compound, space group, case, experiment, theory, remark, result
Fe3CoB4, Pm, +2% axial strain along [001] at fixed cross-section, -, PBE, -, "D(E) averaged from about 0.2 eV below to about 0.2 eV above E_F 0.685 states/eV per atom; spin polarization near E_F -68.13 %; largest single-site spin moment (m_max) 1.373 Bohr magnetons; strain energy per atom 3.470 meV atom⁻¹; uniaxial stress (+ tensile, − compressive) 7.055 GPa"
tantalum arsenide, I41md, "(110) biaxial strain, ε = +1.5%", -, PBEsol, -, strain energy per atom 9.808 meV atom⁻¹; mean in-plane stress σ_∥ (positive = tensile) 6.055 GPa
Co3PdPt3, R3, -, -, PET-OMat-S (machine-learned potential), -, lowest optical phonon frequency at Γ (imaginary shown as negative) 97.87 cm⁻¹
zirconium nitride, Fm-3m, lattice parameters set to TiN values, "unstrained ZrN (fcc, Fm-3m): Young's modulus = 510 GPa; unstrained ZrN (rock salt, Fm-3m): shear modulus = 153 GPa (average shear modulus)", MACE-MPA-0 (machine-learned potential), -, G_VRH 213.5 GPa; Hill Young's modulus E_H 579.6 GPa; c11 1353 GPa; c12 339.1 GPa; c44 109.0 GPa
cubic lanthanum aluminate, -, -, volume = 11.08 Å³/atom (diffraction), PET-MAD-S 1.6 (machine-learned potential), -, volume 10.8 Å³ per atom
GeSb2SeTe3, Imm2, -, -, PBE, -, volume 31.8 Å³ per atom
Hf2CAs, R-3m, -, -, PET-OMAD-S (machine-learned potential), -, heat of formation -0.99 eV atom⁻¹
PbGe3, P-6m2, lattice parameters set to SnGe3 values, -, PBEsol, -, D(E) averaged from about 0.2 eV below to about 0.2 eV above E_F 0.155 states/eV per atom
Na3As-type sodium antimonide, -, -, volume = 29.48 Å³/atom (diffraction), PBEsol, -, volume 29.0 Å³ per atom
Si4CGe3, Amm2, +1.6% axial strain along [010] at fixed cross-section, -, PBEsol, -, "strain energy per atom 2.646 meV atom⁻¹; uniaxial stress (+ tensile, − compressive) 2.975 GPa"
Mg2ZnO3, P-6m2, -0.5% biaxial strain in the (0001) plane, -, PBE, -, CBM effective mass 0.29 m_e
Ge4SSe3, Pm, -, -, PBE, -, CBM effective mass 0.24 m_e
TaWC2, P4/mmm, -, -, PET-OMat-S (machine-learned potential), -, heat of formation -0.17 eV atom⁻¹
AlGa2N3, Imm2, -, -, MACE-MPA-0+D3(BJ) (machine-learned potential), -, bulk modulus B_0 171 GPa
InAlSb2, Cm, -, -, MACE-MPA-0 (machine-learned potential), -, volume 26.2 Å³ per atom
NbAlN2, P-3m1, "(0001) biaxial strain, ε = +2.4%", -, r2SCAN, -, lowest optical phonon frequency at Γ (imaginary shown as negative) 191.1 cm⁻¹
ordered Ge0.75Si0.25, P-3m1, +1.6% axial strain along [0001] at fixed cross-section, -, PBE, -, ⟨d_NN⟩ 2.467 Å; shortest Ge–X distance (X in the first shell) 2.456 Å; longest Ge–neighbour distance in the first coordination sphere 2.523 Å
Pb2SnTiO6, P4mm, -, -, SevenNet-l3i5 (machine-learned potential), without LO-TO splitting, highest optical phonon frequency at Γ 704 cm⁻¹
ordered Na0.5Li0.5Se, P63/mmc, -, -, LDA, -, volume 20.5 Å³ per atom
ordered GaP0.5As0.5, Cmm2, -3% [100] uniaxial strain, -, PBEsol, -, longest As–neighbour distance in the first coordination sphere 2.443 Å; mean transverse normal strain 0.686 %
ordered In2.5Al0.5N2P, Cm, -, -, PBE, -, volume 17.9 Å³ per atom
Fe3NiO4, Pmmm, "(001) biaxial strain, ε = -2%", -, LDA, doubtful, D(E) averaged from about 0.2 eV below to about 0.2 eV above E_F 0.892 states/eV per atom; spin polarization near E_F -52.93 %
CsCl-type AgMg, -, lattice parameters set to AgCd values, "unstrained AgMg (Pm-3m): band gap = 0 eV (metallic, no gap)", rSCAN, -, calculated band gap 0.00 eV
BeCdNI, P3m1, at p = 5 GPa, -, PBE, -, volume 19.5 Å³ per atom
akimotoite (magnesium metasilicate), R-3, at p = 2.5 GPa, MgSiO3 (R-3) at ambient pressure: volume = 8.75 Å³/atom (diffraction), r2SCAN, -, volume 8.6 Å³ per atom
ordered Cd0.5Zn0.5Te, I-42d, -, -, bond-order (force field), -, volume 30.5 Å³ per atom
ZrTiVN, P-6m2, "(0001) biaxial strain, ε = -2%", -, PET-OMAD-S (machine-learned potential), -, volume 13.6 Å³ per atom
Pt2Co3AgAl6, P-3m1, -, -, PET-OMat-S (machine-learned potential), -, c44 39.09 GPa; VRH Poisson's ratio 0.373; longitudinal sound velocity v_l (polycrystalline) 4.944 km/s; shear sound speed (polycrystalline) 2.224 km/s; Debye temperature (elastic) 313.7 K
Ca3ZnO4, Pm-3m, -, -, PBEsol, -, calculated band gap 0.98 eV
Li5AgCl6, C2/m, +2% biaxial strain in the (010) plane, -, PET-OMAD-S+D3(BJ) (machine-learned potential), -, volume 16.6 Å³ per atom
BaSrTiO4, I4mm, -, -, PBE+U, -, volume 14.9 Å³ per atom
rutile SnO2, P42/mnm, -3% uniaxial strain along [001], "unstrained SnO2 (rutile, P42/mnm): band gap = 3.6 eV (direct, low temperature)", PBE0@PBE, -, calculated band gap 3.69 eV